We ran optB88-vdW on LaLuAl₂O₆ (P4/mmm) (at 10 GPa) and found that its calculated minimum direct band gap is 3.709 eV.
We ran RPBE on ordered Sc₀.₅Ga₀.₅N (R-3m) (on the lattice of ScInN2) and found that its calculated minimum direct band gap is 1.649 eV.
We ran DFT (PBEsol) on ferruccite (NaBF₄) and found that its calculated minimum direct band gap is 7.995 eV.
We ran GW (G0W0 from PBE) on cubic perovskite KMgF₃ (+1% biaxial strain in the (110) plane, other dimensions held) and found that its calculated minimum direct band gap is 11.23 eV.
We ran PBE0 on GaAlAsSb (P3m1) (-1% biaxial strain in the (0001) plane) (remark: doubtful: the run may have ended in a false, metastable or unconverged electronic or spin state) and found that its calculated minimum direct band gap is 0.517 eV.
We ran GW (G0W0 from PBE) on Hf₂ZrTiO₈ (Pmm2) and found that its calculated minimum direct band gap is 3.982 eV.
We ran B3LYP on ordered Si₀.₅Ge₀.₅ (P-3m1) and found that its calculated minimum direct band gap is 1.842 eV.
When HfSi₂N₄ (Pm) is calculated with PBE0@PBE, the calculated minimum direct band gap is 4.593 eV.
When WMoS4 (P-6m2) (+1% uniaxial strain along [11-20]) is calculated with rev-vdW-DF2, the calculated minimum direct band gap is 1.469 eV. Measurements on unstrained Mo0.5W0.5S2 (alloy, P63/mmc) find a smallest direct gap of 1.86 eV (300 K, A exciton transition energy, exciton binding not added).
We ran PBE0 on wurtzite CdTe (P6₃mc) (started as wurtzite) and found that its calculated minimum direct band gap is 2.150 eV. Measurements on CdTe (P63mc) find a band gap of 1.47 eV (film, UV-Vis absorption).
We ran LAK on Ba₂Hf₂N₃Cl₃ (P-4m2) and found that its calculated minimum direct band gap is 0.667 eV.
When Tl₈C₄Te₂SeS (R3m) (+1% biaxial strain in the (11-20) plane) is calculated with hybrid DFT (HSE06), the calculated minimum direct band gap is 0.187 eV.
When Ba2SnTiO6 (P4/mmm) is calculated with PBEsol0, the calculated minimum direct band gap is 4.783 eV.
When ordered PbS₀.₉Se₀.₁ (C2/m) (+1.5% uniaxial strain along [001]) is calculated with DFT (PBEsol) (remark: doubtful: the gap is so narrow that the bands may be crossed or inverted), the calculated minimum direct band gap is 0.191 eV.
We ran PBE0@PBE on Ge2SeTe (Cm) (+2% biaxial strain in the (010) plane) and found that its calculated minimum direct band gap is 1.598 eV.
We ran GW (G0W0 from PBEsol) on InAl₂P₃ (Pmm2) (-3.6% biaxial strain in the (010) plane) and found that its calculated minimum direct band gap is 1.564 eV.